At the HSE06 level, chalcopyrite zinc germanium phosphide (+3.38% shear strain between [100] and [001]) shows a computed minimum direct band gap of 1.953 eV. In experiments on unstrained ZnGeP2 (chalcopyrite, I-42d), the smallest direct gap is 2.34 eV (298 K, at Gamma).
According to HSE06, TlIn$_{2}$RbSe$_{4}$ (#187) has a computed minimum direct band gap of 1.686 eV.
At the SCAN+rVV10 level, InFrO$_{2}$ (#122) shows a computed minimum direct band gap of 2.171 eV.
According to r²SCAN, zinc-blende magnesium selenide (-1.2% biaxial strain in the (001) plane) has a computed minimum direct band gap of 3.345 eV. Experiment gives unstrained MgSe (zinc blende, F-43m) a band gap of 4.05 eV (300 K).
According to HSE06+D3(BJ), AlScSb$_{2}$S$_{6}$ (#160) has a computed minimum direct band gap of 1.371 eV and a directional harmonic mean hole mass ⟨1/m$_{h}$*⟩⁻¹ of 0.669 m0.
According to HSE06, wurtzite MgS (P63mc) (started as wurtzite) has a computed minimum direct band gap of 4.563 eV.
At the vdW-DF3-opt1 level, AgI (P-3m1) shows a computed minimum direct band gap of 1.322 eV. As measured, AgI (wurtzite, P63mc) has a band gap of 2.8 eV (300 K).
According to GFN1-xTB (tight binding), wurtzite SiGe (#186) (at 4 GPa) has a computed minimum direct band gap of 1.191 eV.
At the OFR2 level, Ga$_{4}$InAsP$_{4}$ (#160) shows a computed minimum direct band gap of 0.967 eV.
At the M06-HF level, lead(II,IV) oxide (#14) (on the lattice of Sn3O4) shows a computed minimum direct band gap of 8.921 eV.
According to r2SCAN+rVV10, 2H-molybdenum ditelluride (#194) (+1.5% shear strain between [1-100] and [0001]) has a computed minimum direct band gap of 1.085 eV. In experiments on unstrained MoTe2 (P63/mmc), the smallest direct gap is 1.03 eV (room-temperature photoluminescence).
At the sX-LDA level, Zn$_{2}$HgCdS$_{4}$ (#8) (+1.5% uniaxial strain along [010]) shows a computed minimum direct band gap of 1.762 eV.
According to HISS, GaInSe$_{2}$I$_{2}$ (#8) (+0.75% biaxial strain in the (010) plane) has a computed minimum direct band gap of 2.445 eV.
At the HSE06 level, 8H-silicon carbide (#186) (-1.5% uniaxial strain along [1-100]) shows a computed minimum direct band gap of 3.840 eV. As measured, unstrained SiC (cubic, F-43m) has a smallest direct gap of 6.0 eV (300 K).
At the r²SCAN level, AlB$_{4}$N$_{5}$ (#82) (+1.5% biaxial strain in the (001) plane) shows a computed minimum direct band gap of 5.425 eV.
At the BLYP level, indium vanadate (#63) (+2.25% shear strain between [010] and [001]) shows a computed minimum direct band gap of 2.728 eV.
At the HSE06 level, AgYSeTe (#166) shows a computed minimum direct band gap of 2.573 eV and a directional harmonic mean hole mass ⟨1/m$_{h}$*⟩⁻¹ of 0.707 m0.
According to DD-r2SCANH, Mg2ZnN2 (C2/m) has a computed minimum direct band gap of 2.219 eV.
At the AK13 level, AlCd$_{2}$LiS$_{4}$ (#121) shows a computed minimum direct band gap of 3.983 eV.
At the evGW0@r2SCAN level, CaClI (#12) (+3% uniaxial strain along [001]) (remark: doubtful: the step to a band edge, which was taken from another method's bands, may not hold here) shows a computed minimum direct band gap of 6.773 eV.
According to HSE06, Ga5P4As (Imm2) has a computed minimum direct band gap of 2.285 eV. Experimentally, GaP0.8As0.2 (alloy, F-43m) has a smallest direct gap of 2.44 eV (polycrystal, 1e+17 carriers per cm³, 300 K, electroreflectance).
According to GGA-PBEsol, InSc$_{2}$N$_{3}$ (#63) has a computed minimum direct band gap of 0.842 eV.
At the HSEsol level, AlGa$_{3}$AsSb$_{2}$P (#6) shows a computed minimum direct band gap of 1.074 eV.
According to HSE06, Tl$_{3}$Sr$_{2}$BaS$_{3}$Cl$_{3}$ (#8) (+2% biaxial strain in the (001) plane) has a computed minimum direct band gap of 3.305 eV.
According to HSE06, silver antimony selenide (#62) (on the lattice of AgSbS2) has a computed minimum direct band gap of 1.688 eV.
At the HSE06 level, SnSi$_{2}$ (#156) (+3.6% biaxial strain in the (0001) plane) shows a computed minimum direct band gap of 0.368 eV.
At the r2SCANh level, ZnHgSSe (#160) (-1% biaxial strain in the (0001) plane) shows a computed minimum direct band gap of 0.635 eV, an energy relative to the unstrained structure of 1.555 meV atom⁻¹ and an average in-plane stress (σ$_{xx}$ + σ$_{yy}$)/2 (tensile > 0) of -1.037 GPa.
At the optB88-vdW level, Sn$_{2}$HfS$_{5}$Se (#8) (-4.5% uniaxial strain along [001], other dimensions held) shows a computed minimum direct band gap of 0.460 eV.
At the DD-PBE0 level, LiCaSeCl (R3m) shows a computed minimum direct band gap of 5.155 eV.
At the GGA-PBEsol level, HgMg$_{3}$Se$_{4}$ (#215) (+2.4% biaxial strain in the (111) plane) shows a computed minimum direct band gap of 1.090 eV.
At the GLLB-SC level, MgCdTe2 (P-4m2) shows a computed minimum direct band gap of 2.616 eV.
At the vdW-DF2 level, Ca2LaTaO6 (C2/m) shows a computed minimum direct band gap of 3.406 eV.